Simulation summary

Within PBEsol, tetragonal molybdenum disilicide is found to have a DOS near E$_{F}$ (about ±0.2 eV) of 0.087 states/eV per atom.

Within SCAN, Hf$_{2}$WTiO$_{8}$ [Cmm2, #35] (remark: doubtful: it includes the strain energy of another functional's geometry) is found to have an E$_{form}$ of -3.23 eV per atom.

Rb$_{4}$GaTaF$_{12}$ [P-3m1, #164] was studied in PBEsol, where its Voigt–Reuss–Hill shear modulus equals 5.09 GPa, its VRH-averaged elastic modulus E equals 13.62 GPa, its elastic modulus C$_{11}$ equals 39.62 GPa, its elastic modulus C$_{12}$ equals 13.64 GPa and its elastic modulus C$_{13}$ equals 6.87 GPa.

Within PBEsol, AuAlSn$_{2}$ [P-3m1, #164] (using the AuInSn$_{2}$ cell parameters) is found to have an average distance from each atom to its closest neighbor of 2.917 Å and an Al-site bond length averaged over the 8 nearest neighbours of 3.037 Å.

Sb2Te3 [R-3m] (+3% biaxial strain in the (0001) plane) was studied in LDA, where its strain energy equals 12.42 meV/atom and its average in-plane stress (tensile positive) equals 2.042 GPa.

Within PBE, HgBe$_{3}$S$_{3}$Se [P3m1, #156] is found to have a Voigt–Reuss–Hill shear modulus of 32.86 GPa, a VRH-averaged elastic modulus E of 85.64 GPa, an elastic modulus C$_{11}$ of 118.2 GPa, an elastic modulus C$_{12}$ of 43.34 GPa and an elastic modulus C$_{13}$ of 39.04 GPa.

half-Heusler MnPdSb [F-43m, #216] (NSP calculation) was studied in SCAN (remark: doubtful), where its DOS near E$_{F}$ (about ±0.4 eV) equals 1.959 states/eV per atom.

TaMoN [R3m, #160] was studied in PBE, where its ρ × λ (directional average) equals 9.515 10⁻¹⁶ Ω m², its basal-plane ρλ equals 9.623 10⁻¹⁶ Ω m², its ρ$_{0}$ × λ (∥ c) equals 9.306 10⁻¹⁶ Ω m², its ν$_{VRH}$ equals 0.381, its longitudinal wave speed c$_{L}$ in a polycrystal equals 5.499 km/s and its polycrystalline shear wave velocity equals 2.413 km/s.

Within PBEsol, Mg3B2O6 [Pnnm] (+1.5% biaxial strain in the (010) plane) is found to have a mean atomic volume of 9.5 Å³ per atom. Measurements on unstrained Mg3B2O6 (Pnnm) find a volume of 9.29 Å³/atom (diffraction).

Within PET-MAD-S 1.6 (machine-learned potential), Mg$_{2}$CdZnO$_{4}$ [P4/mmm, #123] is found to have a mean atomic volume of 10.6 Å³ per atom.

ScGaBN$_{3}$ [P-3m1, #164] was studied in r2SCAN, where its CBM effective mass equals 0.92 mₑ.

Within PBEsol, GaAlN2 [P3m1] (+1% uniaxial strain along [0001]) is found to have a computed minimum direct band gap of 2.637 eV.

Within optB88-vdW, PbZnS$_{2}$ [P3m1, #156] is found to have an E$_{form}$ of -0.68 eV per atom.

Within revPBE, HfMoN$_{2}$F$_{2}$ [P-4m2, #115] is found to have a mean atomic volume of 11.4 Å³ per atom.

Hf$_{3}$Zr$_{3}$N$_{4}$ [Cm, #8] (+2% strain applied along the [001] axis) was studied in PBE, where its DOS near E$_{F}$ (about ±0.2 eV) equals 0.437 states/eV per atom.

Within PBE+D3(BJ), CdZn$_{3}$O$_{4}$ [P4mm, #99] is found to have a mass density of 6.350 g cm⁻³, an average distance from each atom to its closest neighbor of 2.052 Å, a cell parameter a of 3.951 Å, a cell length c of 6.240 Å and a Zn-site bond length averaged over the 4 nearest neighbours of 2.047 Å.

LuBiAl$_{2}$O$_{6}$ [R3, #146] was studied in PBE, where its computed band gap E$_{g}$ equals 3.00 eV.

Within LDA, rock-salt HfN [Fm-3m] (remark: doubtful) is found to have a ⟨v$_{F}$⟩ of 10.78 10⁵ m/s.

Within PBEsol, CoFe [R-3m, #166] is found to have a mean atomic volume of 10.8 Å³ per atom. As measured, CoFe (Pm-3m) has a volume of 11.66 Å³/atom (diffraction).

Within GLLB-SC, 14H-silicon carbide (-3.6% equibiaxial strain in (0001), other strain components zero) is found to have a CBM effective mass of 0.57 mₑ. Experimentally, unstrained SiC (alpha, wurtzite, P63mc) has an electron mass of 0.6 m_e (300 K).

HgZnGaP$_{2}$ [P2/m, #10] was studied in PBEsol (remark: doubtful: it includes the strain energy of another functional's geometry), where its E$_{form}$ equals 0.11 eV per atom.

ZrV$_{4}$N$_{5}$ [Immm, #71] was studied in r2SCAN, where its mean atomic volume equals 9.4 Å³ per atom.

V$_{3}$CdN [Pm-3m, #221] (using the Ni$_{3}$CdN cell parameters) was studied in PBEsol, where its DOS near E$_{F}$ (about ±0.2 eV) equals 1.210 states/eV per atom.

WMo [Cmmm, #65] was studied in PBE, where its cell parameter a equals 3.170 Å, its length of lattice vector b equals 4.492 Å, its cell length c equals 4.492 Å, its mass density equals 14.52 g cm⁻³, its average distance from each atom to its closest neighbor equals 2.749 Å and its smallest first-neighbour distance of tungsten equals 2.749 Å.

Within PBEsol, Mn$_{2}$FeTe$_{3}$ [R-3c, #167] (pressure: 4 GPa) is found to have a computed band gap E$_{g}$ of 0.00 eV.

Within revTPSS, LiBiSe$_{3}$ [R-3c, #167] (using the LiNbSe$_{3}$ cell parameters) is found to have a DOS near E$_{F}$ (about ±0.2 eV) of 0.789 states/eV per atom.

NbPCl [P3m1, #156] was studied in vdW-DF2, where its DOS near E$_{F}$ (about ±0.2 eV) equals 1.547 states/eV per atom and its ⟨v$_{F}$⟩ equals 1.332 10⁵ m/s.

GeC$_{2}$O$_{6}$ [C2, #5] was studied in PBE (remark: without LO-TO splitting), where its ω$_{max}$(Γ) equals 1113 1/cm.

K$_{2}$TaNbO$_{6}$ [P4/mmm, #123] (+4.5% [110]/[001] shear strain) was studied in HSE06@PBE, where its computed minimum direct band gap equals 3.832 eV.

cubic barium metaplumbate [Pm-3m, #221] was studied in PBEsol, where its mean atomic volume equals 15.7 Å³ per atom. Experiment gives BaPbO3 (C2/m) a volume of 15.47 Å³/atom (diffraction).

Within PET-OMat-S (machine-learned potential), TaW$_{3}$ [Ama2, #40] is found to have a bulk modulus K of 257 GPa.

SnGeSi$_{2}$O$_{8}$ [Pm, #6] was studied in PBEsol, where its mean atomic volume equals 9.3 Å³ per atom.